{"compound": "Au₃Zn", "space_group": "Pm3̄m", "method": "HSEsol", "softest optical mode frequency at q = 0 (negative if unstable) [cm^-1]": 73.69}
{"compound": "InBiO4", "space_group": "Cmmm", "method": "r2SCAN meta-GGA", "atomic volume [A^3/atom]": 13}
{"compound": "TiZn", "space_group": "P4/mmm", "method": "HSE06 hybrid DFT", "magnetic moment [μB per atom]": 0.5}
{"compound": "As₂PdPtSr₂", "space_group": "Pc", "method": "SOGGA", "E_f [eV/atom]": -1.0}
{"compound": "Ge₂S₆Sn", "space_group": "Fdd2", "method": "GGA-PBEsol", "softest optical mode frequency at q = 0 (negative if unstable) [cm^-1]": 32.19, "one-third of the trace of the high-frequency dielectric tensor": 4.817, "polarization-averaged long-wavelength refractive index": 2.195}
{"compound": "CuIr₃", "space_group": "Cmmm", "system": "+2.4% uniaxial strain along [100]", "method": "LDA+SOC", "density of states within about 0.2 eV of the Fermi energy [states/eV per atom]": 1.402, "⟨vF⟩ [10⁵ m/s]": 2.801}
{"compound": "Ga₂P₄SiZn", "space_group": "I4̄2m", "method": "HSE06 hybrid DFT", "atomic volume [A^3/atom]": 20}
{"compound": "CoPt3", "space_group": "Pm-3m", "system": "-1.5% biaxial strain in the (001) plane", "method": "GGA-PBEsol", "atomic volume [A^3/atom]": 14, "experimental value": "unstrained CoPt3 (Pm-3m): volume = 14.06 Å³/atom (diffraction)"}
{"compound": "GeNb₃Ta₂", "space_group": "R3̄m", "method": "r2SCAN meta-GGA", "ρ [g cm⁻³]": 11.10, "nearest-neighbor distance averaged over all atoms [Å]": 2.799, "lattice parameter a [Å]": 5.280, "lattice parameter c [Å]": 13.26, "average of the 6 shortest interatomic distances from the Nb site [Å]": 2.655}
{"compound": "scheelite-type CaMoO₄", "system": "+2% biaxial strain in the (001) plane", "method": "r2SCAN meta-GGA", "atomic volume [A^3/atom]": 13, "experimental value": "unstrained CaMoO4 (I41/a): volume = 12.99 Å³/atom (298 K, diffraction)"}
{"compound": "TiSe2", "space_group": "Fd-3m", "system": "on the lattice of TiS2", "method": "r2SCAN meta-GGA", "nearest-neighbor distance averaged over all atoms [Å]": 2.504, "average of the 3 shortest interatomic distances from the Se site [Å]": 2.504}
{"compound": "Ag2Ga2S3Te", "space_group": "C2", "system": "+3% biaxial strain in the (001) plane, other dimensions held", "method": "HSE06 hybrid DFT", "remark": "without LO-TO splitting", "maximum zone-center phonon frequency (no LO-TO splitting) [cm^-1]": 317}
{"compound": "YRuIr", "space_group": "Imma", "system": "-3% biaxial strain in the (001) plane", "method": "PBEsol+DMFT", "maximum PM-phase persistent d-shell moment [μB]": 0.150, "largest instantaneous d-shell moment m_inst [μB]": 1.550, "quasiparticle mass enhancement 1/Z": 1.115}
{"compound": "Cu₂MgSi₂Sr", "space_group": "P3̄m1", "method": "r2SCAN meta-GGA", "phonon resistivity ρph perpendicular to c at room temperature [μΩ cm]": 15.08, "phonon-induced electrical resistivity in the c direction at room temperature [μΩ cm]": 29.93, "electron-phonon coupling parameter": 0.381, "conduction-electron mean free path at room temperature [nm]": 8.974}
{"compound": "BeBi₂Cs₂K₂", "space_group": "R3̄m", "method": "RS-DDH", "computed minimum direct energy gap [eV]": 1.364}
{"compound": "Cl₄S₃SeZn₄", "space_group": "P1", "method": "GGA-PBEsol", "Hill shear modulus [GPa]": 13.72, "VRH Young's modulus [GPa]": 33.03, "Voigt-Reuss-Hill Poisson ratio ν_VRH": 0.204, "vL (polycrystal) [km/s]": 3.213, "S-wave velocity of the polycrystalline material [km/s]": 1.960}
{"compound": "CuNb₂Sn", "space_group": "P4/mmm", "method": "DFT-LDA", "density of states within about 0.2 eV of the Fermi energy [states/eV per atom]": 0.411}
{"compound": "MoTa₂Ti", "space_group": "F4̄3m", "system": "on the lattice of TiV2Mo", "method": "AM05", "density of states within about 0.2 eV of the Fermi energy [states/eV per atom]": 1.205, "⟨vF⟩ [10⁵ m/s]": 5.424}
{"compound": "KTaAs2", "space_group": "I-42d", "system": "-0.8% biaxial strain in the (001) plane", "method": "r2SCAN meta-GGA", "strain energy [meV per atom]": 0.445, "half-trace of the in-plane stress tensor (compression negative) [GPa]": -0.264}
{"compound": "FeRe₂Sn₃", "space_group": "Cmmm", "method": "DFT-LDA", "atomic volume [A^3/atom]": 19}
{"compound": "K2PtSe2", "space_group": "Immm", "system": "+2.25% shear strain between [100] and [010]", "method": "PET-MAD-S 1.6+D3(BJ) (machine-learned potential)", "strain energy [meV per atom]": 0.987, "shear stress τ [GPa]": 0.558}
{"compound": "Ti2Au2InGa3", "space_group": "Fmmm", "method": "r2SCAN meta-GGA", "E_f [eV/atom]": -0.4}
{"compound": "Ti3Mo2", "space_group": "R-3m", "system": "+1% biaxial strain in the (0001) plane", "method": "r2SCAN meta-GGA", "lattice parameter a [Å]": 4.539, "lattice parameter c [Å]": 13.78, "ρ [g cm⁻³]": 6.796, "nearest-neighbor distance averaged over all atoms [Å]": 2.647, "minimum first-shell distance around Ti [Å]": 2.697, "maximum first-shell bond length around titanium [Å]": 3.220}
{"compound": "LiNiRhTa", "space_group": "I4̄m2", "method": "GGA-PBEsol", "E_f [eV/atom]": -0.3}
{"compound": "wolframite-type MgO₄W", "space_group": "P2/c", "system": "+1.6% biaxial strain in the (001) plane, other dimensions held", "method": "GGA-PBEsol", "softest optical mode frequency at q = 0 (negative if unstable) [cm^-1]": 89.75, "one-third of the trace of the high-frequency dielectric tensor": 4.354, "polarization-averaged long-wavelength refractive index": 2.087, "experimental value": "unstrained MgO4W (P2/c): refractive index = 2.0478 (at 633 nm, middle principal value, prism coupler)"}
{"compound": "MoTa₂V", "space_group": "Fm3̄m", "method": "AM05", "softest optical mode frequency at q = 0 (negative if unstable) [cm^-1]": 154.4}
{"compound": "Ti4CN2", "space_group": "I4/mmm", "method": "GGA-PBEsol", "remark": "doubtful: two programs disagree under PBEsol", "elastic stiffness coefficient c11 [GPa]": 461.2}
{"compound": "MgPb₃S₄", "space_group": "R3̄m", "method": "HSE06 hybrid DFT", "E_f [eV/atom]": -0.8}
{"compound": "Cd₄ScZr₃", "space_group": "I4mm", "method": "r2SCAN meta-GGA", "ρ [g cm⁻³]": 7.254, "nearest-neighbor distance averaged over all atoms [Å]": 3.064, "lattice parameter a [Å]": 4.563, "lattice parameter c [Å]": 16.90, "average of the 14 shortest interatomic distances from the Cd site [Å]": 3.281}
{"compound": "CoMnSnTi", "space_group": "F4̄3m", "system": "-1.5% biaxial strain in the (001) plane", "method": "DFT-LDA", "atomic volume [A^3/atom]": 13}
{"compound": "O₃PbTi", "space_group": "P2₁/m", "system": "-3% biaxial strain in the (100) plane", "method": "r2SCAN-L", "atomic volume [A^3/atom]": 15, "experimental value": "unstrained O3PbTi (P4mm): volume = 12.66 Å³/atom (90 K, diffraction)"}
{"compound": "Sc3Rh2Pt", "space_group": "P4/mmm", "method": "rev-vdW-DF2", "atomic volume [A^3/atom]": 17}